Calculated properties

HISS gives Cd substituting for Hf in 1T-HfTe2 (P-3m1) (1 in 9) a density of states within about 0.4 eV of the Fermi level of 0.238 states/eV per atom.
PBEsol gives the (110) surface of Ca2La3Ir2 (C2/m) (3.7 Å film) a work function of 2.63 eV.
PBEsol predicts that the (11-20) facet of rhombohedral LaMg2Sn2Zn2 (#166) (9.4 Å thick film) has a work function of 3.89 eV.
r2SCAN predicts that Ga(Si) in tetragonal Ag3SiTe4 (#121) (1 out of 5) has a substitution energy of -0.46 eV.
MACE-MPA-0 (machine-learned potential) gives orthorhombic BiBrO2Sn (#42) a bulk modulus of 49 GPa.
r2SCAN+rVV10 gives an atomically thin sheet of trigonal HfPtS6Sn (#149) (1 monolayer) a mean distance to the nearest neighbour of 2.439 Å, a height between the outermost atoms of 2.836 Å and a lattice constant a of 6.202 Å.
HSE06+D3(BJ) gives a neutral Cl vacancy in Li2HOCl (P4mm) (40-atom cell) a theoretical widest gap near the Fermi level of 4.351 eV, a theoretical gap between filled and empty levels of 1.258 eV, a net spin moment of the cell of 1 μB and a largest spin moment on one atom of 0.012 μB.
vdW-DF predicts that a sheet of Re2STe3 (P-1) (2 layers) has an electron affinity of 3.95 eV.
DD-r2SCANH predicts that Se(Te) (next to 1 Be and 3 Zn) in orthorhombic BeTe2Zn (#31) (1 out of 16) has a theoretical widest gap near the Fermi level of 3.026 eV and a theoretical gap between filled and empty levels of 3.026 eV.
PBEsol gives Na substituting for In in InN (F-43m) (1 in 16) (remark: doubtful: the moment doesn't fit the electron count, so bands are partly filled on this k-mesh) a net spin moment of the cell of 1.859 μB and a largest spin moment on one atom of 0.276 μB.
r2SCAN+D3(BJ) predicts that VSe2 (R3m) has an energy of formation of -0.84 eV per atom.
PBEsol gives the (100) surface of Ni6SnTe2 (I4mm) (3.7 Å film) a density of states within about 0.2 eV of the Fermi level of 1.180 states/eV per atom.
HSE06 gives monoclinic Sb2Ti8Zn (#12) (remark: doubtful: it includes the strain energy of another functional's geometry) an energy of formation of -0.26 eV per atom.
r2SCAN gives tetragonal DyRh2Si2 (#139) a density of states within about 0.2 eV of the Fermi level of 0.654 states/eV per atom, a spin polarisation near the Fermi level of -36.33 % and a largest spin moment on one atom of 4.664 μB. In experiments on it, the ordered moment is 9.9 μB (for Dy, neutron powder diffraction).
HSE06 predicts that Ag(Te) (next to 3 As) in trigonal As2Ge2Te5 (#164) (1 out of 20) (remark: doubtful: it includes the strain energy of another functional's geometry) has a substitution energy of 1.15 eV.
HSE06 gives the (110) facet of tetragonal AgAlLa4 (#123) (5.4 Å thick film) a work function of 3.08 eV.
r2SCAN gives a thin film exposing the (100) face of NiSi2Ti (approximately 11 Å thick, indexed in the ordered unit cell, with Ta on the outermost Ti sites) a work function of 4.65 eV.
rVV10 gives an atomically thin sheet of monoclinic S7SeSn3Zr (#6) (number of layers: 2) an ionization potential of 6.29 eV.
r2SCAN gives monoclinic AlCu4GaNi6 (#12) (remark: doubtful: it includes the strain energy of another functional's geometry) an energy of formation of -0.19 eV per atom.
PBEsol gives monoclinic InSSe (#14) a theoretical widest gap near the Fermi level of 1.164 eV and a theoretical gap between filled and empty levels of 1.164 eV.
SevenNet-l3i5 (machine-learned potential) gives a potassium atom occupying a titanium lattice site in gamma TiAl (substituted fraction x = 1/16) a substitution energy of 3.67 eV.
HSE06 predicts that the (11-20) facet of trigonal CHfSbZr (#164) (6.8 Å thick film) has a theoretical band gap of 0.00 eV.
r2SCAN gives neutral Ru(Co) (14-fold site) in tetragonal Al5Co3Ru2 (#123) (40-atom simulation cell) a mean outward shift of the defect site's first shell of neighbours of 0.019 Å and a largest shift of a host atom of 0.048 Å.
BEEF-vdW predicts that Hg(Ga) in orthorhombic GaIr2Y5 (#69) (1 out of 4) (remark: doubtful: it includes the strain energy of another functional's geometry) has a substitution energy of 0.26 eV.
vdW-DF gives W(Mo) in tetragonal MoNb2Si2 (#127) (1 out of 6) a density of states within about 0.4 eV of the Fermi level of 0.631 states/eV per atom.
r2SCAN+rVV10 predicts that trigonal H6MnNaRb2 (#164) (remark: doubtful: differences from other cells or methods may come from unequal k-meshes, smearings or other settings) has a largest spin moment on one atom of 1.707 μB.
HSE06 gives the (110) facet of cubic IK2O6Y (#225) (8.7 Å thick film) a surface energy of 1.23 J/m².
r2SCAN predicts that the (001) facet of monoclinic C3Cr2Ta2 (#12) (9.7 Å thick film) (remark: doubtful) has a work function of 4.14 eV.
HSE06 gives neutral V(W) (site 1 of 3) in tetragonal NbTaW6 (#123) (32 atoms per supercell, pure elements as reference) (remark: doubtful: it includes the strain energy of another functional's geometry) a defect formation energy of 6.29 eV.
r2SCAN predicts that the (010) facet of orthorhombic elemental manganese (#63) (13.7 Å thick film) has a mean distance to the nearest neighbour of 2.301 Å, a distance between the film's outermost nuclei of 12.94 Å and a shortest distance between two atoms of 2.221 Å.
r2SCAN+D3(BJ) gives trigonal Br6Li2Pd (#162) a theoretical widest gap near the Fermi level of 1.295 eV and a theoretical gap between filled and empty levels of 1.295 eV.
r2SCAN predicts that the (11-20) facet of trigonal BeHgMgS3 (#156) (5.8 Å thick film) has a surface energy of 0.34 J/m².